Computed values

| Crystal | Symmetry | System | Method | Remark | Result | experiment |
|---|---|---|---|---|---|---|
| AlInO3 | R3c | -0.75% strain applied along the [1-100] axis | PBEsol | - | V/N 10.2 Å3/atom | - |
| GeIn2S2Te2 | R3m | - | rev-vdW-DF2 | - | V/N 25.7 Å3/atom | - |
| Cl8CuLi6 | Fm-3m | - | PBE | - | mass per unit volume 2.382 g/cm^3; mean NN distance 2.517 Å; a 10.27 Å; Cu-site bond length averaged over the 6 nearest neighbours 2.458 Å | - |
| CuO6Sn2Zn3 | Pmm2 | at a pressure of 6 GPa | r2SCAN+rVV10 | - | average DOS within approximately ±0.4 eV of the Fermi level 0.157 states/eV per atom | - |
| CoLuRh | Imma | -1.5% equibiaxial strain in (001) | PBEsol | - | magnetization M 0.19 μB/atom | - |
| CuHg3 | Pm-3m | - | PBEsol | - | a 4.249 Å; mass per unit volume 14.40 g/cm^3; mean NN distance 3.005 Å; shortest interatomic distance involving Hg 3.005 Å | - |
| ordered VSe1.5Te0.5 | - | 2D form, isotropic in-plane strain of -2.4% | HSE06 | doubtful: the run may have ended in a false, metastable or unconverged electronic or spin state | workfunction 4.63 eV | - |
| cubic diamond (C) | - | +1% equibiaxial strain in (111) | PBE | - | V/N 5.8 Å3/atom | unstrained C (Fd-3m): volume 5.67 Å³/atom (diffraction) |
| karelianite (O3V2) | - | - | vdW-DF-cx | - | magnetization M 0.00 μB/atom | - |
| wurtzite GaN | P63mc | -1% equibiaxial strain in (0001) | PET-OMat-S (machine-learned potential) | - | V/N 11.6 Å3/atom | unstrained GaN (P63mc): volume 11.52 Å³/atom (diffraction) |
| CrFeCo2N4 | Cm | -1.5% biaxial strain in the (001) plane, other dimensions held | PBEsol | - | calculated Eg 0.00 eV | - |
| O2Ti-II | - | -3% equibiaxial strain in (010) | PBE | - | lowest optical phonon frequency at Γ (imaginary shown as negative) 152.9 1/cm; average high-frequency dielectric constant 7.245; static refractive index n(0) averaged over directions 2.692 | unstrained O2Ti (anatase, I41/amd): refractive index 2.55 (visible); unstrained O2Ti (rutile, P42/mnm): electronic permittivity 7.37 (weighted mean over directions) |
| GaIn3NSb3 | Pmm2 | - | PBE | - | calculated Eg 0.00 eV | - |
| cubic H2Lu | - | - | PBEsol | without LO-TO splitting | top zone-centre optical mode 1210 1/cm | highest zone-centre phonon 1200 cm⁻¹ (powder, Raman spectroscopy) |
| orthorhombic N2SiZn | - | +1.5% strain applied along the [100] axis | r²SCAN | - | longest N bond length in the first coordination shell 1.758 Å; strain averaged over the two transverse directions -0.350 % | - |
| zinc blende AsGa | - | -1% strain applied along the [001] axis | WC | - | ΔE vs. the undeformed cell 0.549 meV per atom; uniaxial tensile stress (negative in compression) -0.759 GPa | - |
| AuCuLi4Sb2 | R3m | - | PBEsol | - | V/N 16.2 Å3/atom | - |
| ordered Mg0.4Zn0.6O | Cm | +1.5% strain applied along the [100] axis | SevenNet-l3i5 (machine-learned potential) | - | V/N 12.4 Å3/atom | - |
| N4Sc3Ti | Pm-3m | - | WC | - | incompressibility 232 GPa | - |
| InN4ScY2 | Cm | - | r²SCAN | - | hole effective mass (harmonic mean over directions) 0.620 m0 | - |
| Al2AsB4P5 | Pmm2 | - | PET-MAD-S 1.6 (machine-learned potential) | - | V/N 14.6 Å3/atom | - |
| Ga4Al2P3As3 | P3m1 | - | PBE | - | lowest optical phonon frequency at Γ (imaginary shown as negative) 41.15 1/cm | - |
| α-Ge3N4 | - | - | r²SCAN | - | a 8.223 Å; c-axis lattice parameter 5.945 Å; mass per unit volume 5.226 g/cm^3; mean NN distance 1.834 Å; shortest Ge nearest-neighbour distance 1.826 Å; longest Ge bond length in the first coordination shell 1.851 Å | a = 8.196, c = 5.93 Å (α), density 5.25 g/cm³ (α) |
| Al3B2Gd3Si | P63/mmc | - | PBE+U | - | V/N 18.6 Å3/atom | - |
| AlNiRu2 | Fm-3m | at a pressure of 6 GPa | PBEsol | - | a 5.817 Å; mass per unit volume 9.710 g/cm^3; mean NN distance 2.519 Å | - |
| Hf2ZrS6 | R-3 | +0.75% biaxial strain in the (0001) plane | LDA | - | calculated Eg 0.66 eV | - |
| Ba2OTe | P3m1 | - | PBE | - | V/N 40.4 Å3/atom | Ba2OTe (P4/nmm): volume 31.49 Å³/atom (200 K, diffraction) |
| 3R-CuO2Sc | - | - | PBEsol | - | V/N 12.5 Å3/atom | volume 12.75 Å³/atom (diffraction) |
| Pb2MoO5 | C2/m | -2% uniaxial strain along [010] | r²SCAN | - | longest O bond length in the first coordination shell 2.309 Å; strain averaged over the two transverse directions 0.578 % | - |
| CNaO3Rb | P3m1 | -0.5% strain applied along the [0001] axis | HSE06@PBE | - | calculated direct gap Eg,dir 4.740 eV | - |
| GaIn2Sb3 | P3m1 | - | PBEsol | - | E_form -0.07 eV atom⁻¹ | - |
| CuAl7 | C2/m | at 1.5 GPa | MACE-MPA-0 (machine-learned potential) | - | V/N 15.5 Å3/atom | - |